{"compound": "ZrGa2", "space_group": "Fddd", "method": "PBE", "atomic volume [Å³/atom]": 18.8, "experiment": "ZrGa2 (Cmmm): volume = 17.69 Å³/atom (diffraction)"}
{"compound": "ordered Si0.5Ge0.25Sn0.25", "space_group": "P3m1", "method": "revPBE", "atomic volume [Å³/atom]": 25.5}
{"compound": "KRuO4", "space_group": "I41/a", "system": "+3% biaxial strain in the (110) plane", "method": "PBE", "remark": "doubtful: the average over energy may be far from the value at the Fermi level itself, and can even change the other way", "N(E) within ~0.4 eV of EF [states/eV per atom]": 0.542, "spin polarization ratio near the Fermi energy [%]": 55.37}
{"compound": "gallium", "space_group": "R-3m", "method": "SCAN", "N(E) within ~0.4 eV of EF [states/eV per atom]": 0.248}
{"compound": "cubic BaTiO3", "space_group": "Pm-3m", "system": "-2.4% biaxial strain in the (001) plane", "method": "GW (G0W0@PBEsol)", "computed min. direct gap [eV]": 3.322, "experiment": "unstrained BaTiO3 (Pm-3m): band gap = 3.41 eV (thermal gap from high-temperature equilibrium conductivity (above 600 C), conductivity minimum vs PO2)"}
{"compound": "BaPbZr2O6", "space_group": "Pmm2", "system": "+3% biaxial strain in the (100) plane", "method": "PBE", "E_strain [meV per atom]": 16.28, "avg. in-plane stress (+ = tension) [GPa]": 5.383}
{"compound": "pre-perovskite PTO", "space_group": "I4/m", "system": "biaxially strained by +2.4% in the (001) plane", "method": "r²SCAN", "ε⊥ (normal to the (001) plane) [%]": -1.190}
{"compound": "ordered Cs1.5K0.5AgSb", "space_group": "Pm", "system": "(001) plane strained biaxially by +3%, remaining dimensions unchanged", "method": "HSE06@PBE", "computed band gap [eV]": 1.49}
{"compound": "Zn2Ta2O7", "space_group": "C2/m", "method": "PBE", "atomic volume [Å³/atom]": 14.0}
{"compound": "TaMoSe4", "system": "sheet, -1.5% uniaxial strain in its plane, at right angles to a shortest lattice vector", "method": "PBE", "N(E) within ~0.2 eV of EF [states/eV per atom]": 0.597, "E_strain [meV per atom]": 2.262, "σ2D (uniaxial, tensile positive) [N/m]": -1.419}
{"compound": "Ni3CuAl", "space_group": "P213", "method": "PBE", "unit-cell parameter a [Å]": 6.152}
{"compound": "GeSc2Se2Te2", "space_group": "Imm2", "system": "biaxially strained by -2% in the (001) plane", "method": "r²SCAN", "computed min. direct gap [eV]": 0.411}
{"compound": "MgCdZn2O4", "space_group": "Amm2", "system": "-2.4% biaxial strain in the (001) plane", "method": "PBEsol+D3(BJ)", "computed min. direct gap [eV]": 0.618}
{"compound": "ordered Sn0.25Ge0.75Se", "space_group": "C2/m", "method": "PBEsol", "formation energy per atom [eV/atom]": -0.29}
{"compound": "orthorhombic tridymite (SiO2)", "space_group": "C2221", "system": "+0.75% uniaxial strain along [100]", "method": "PET-MAD-S 1.6 (machine-learned potential)", "E_strain [meV per atom]": 0.135, "uniaxial stress σ (positive in tension) [GPa]": 0.294}
{"compound": "rock-salt sodium iodide", "method": "PBEsol", "atomic volume [Å³/atom]": 32.5, "experiment": "volume = 33.90 Å³/atom (diffraction)"}
{"compound": "reidite (ZrSiO4)", "space_group": "I41/a", "system": "+1% biaxial strain in the (001) plane, other dimensions held", "method": "PBE", "computed band gap [eV]": 4.07, "experiment": "unstrained ZrSiO4 (body-centred tetragonal, I41/amd): band gap = 6.5 eV (approximate)"}
{"compound": "iron palladium", "space_group": "Pm-3m", "method": "EAM (force field)", "remark": "not the ground state", "atomic volume [Å³/atom]": 13.1}
{"compound": "CaAl2ZrO6", "space_group": "P4/mmm", "method": "PBE", "computed min. direct gap [eV]": 2.410}
{"compound": "Ni2Al", "space_group": "P-3m1", "system": "under uniaxial strain of +3% in the [11-20] direction", "method": "LDA", "atomic volume [Å³/atom]": 10.9}
{"compound": "CuTe2I", "space_group": "P21/c", "system": "strained +2.25% in shear between [001] and [010]", "method": "r2SCAN+D3(BJ)", "mean nearest-neighbour distance [Å]": 2.556, "smallest first-neighbour distance of copper [Å]": 2.538, "longest Cu bond length in the first coordination shell [Å]": 2.643}
{"compound": "CaMgH4", "space_group": "P21/m", "system": "-2.25% biaxial strain in the (010) plane", "method": "PBE", "longest Mg bond length in the first coordination shell [Å]": 2.120, "ε⊥ (normal to the (010) plane) [%]": 1.376}
{"compound": "MgPbN2", "space_group": "R-3m", "method": "PBEsol", "shear modulus (VRH average) [GPa]": 94.07, "Young's modulus (Voigt–Reuss–Hill average) [GPa]": 230.8, "elastic tensor component C11 [GPa]": 303.5, "elastic tensor component C12 [GPa]": 82.52, "elastic tensor component C13 [GPa]": 56.14}
{"compound": "Pt2P", "space_group": "P4/nmm", "method": "PBE", "N(E) within ~0.2 eV of EF [states/eV per atom]": 0.668}
{"compound": "MgLa2O4", "space_group": "I4/mmm", "system": "+0.8% biaxial strain in the (001) plane", "method": "r²SCAN", "computed min. direct gap [eV]": 3.055}
{"compound": "SbAgSn2In2", "space_group": "P-6m2", "method": "PBEsol", "remark": "doubtful: it includes the strain energy of another functional's geometry", "formation energy per atom [eV/atom]": 0.09}
{"compound": "GeBi2Te4", "system": "free-standing 2D crystal", "method": "PW91", "frequency of the lowest Γ-point optical mode (negative values denote imaginary frequencies) [cm-1]": 24.69}
{"compound": "Sr2WReO6", "space_group": "Fm-3m", "method": "PBEsol", "crystal density [g/cm3]": 8.631, "mean nearest-neighbour distance [Å]": 2.128, "unit-cell parameter a [Å]": 7.902, "mean bond length between the W site and its 6 nearest neighbours [Å]": 1.957}
{"compound": "In3Ga2AlP6", "space_group": "C2", "method": "AM05", "directional harmonic mean hole mass ⟨1/mh*⟩⁻¹ [m0]": 0.202}
{"compound": "4H-silicon carbide", "system": "biaxially strained by -1.6% in the (0001) plane", "method": "HSE06@PBE", "computed band gap [eV]": 3.06, "experiment": "unstrained SiC (4H, P63mc): band gap = 3.26 eV (300 K)"}
{"compound": "Pb2AlNbO6", "space_group": "Pmm2", "system": "biaxially strained by -1.5% in the (001) plane", "method": "HSE06@PBE", "computed min. direct gap [eV]": 3.128}
{"compound": "Fe2PO5", "space_group": "Imma", "method": "r²SCAN", "atomic volume [Å³/atom]": 11.1, "experiment": "Fe2PO5 (I41/amd): volume = 11.08 Å³/atom (293 K, diffraction)"}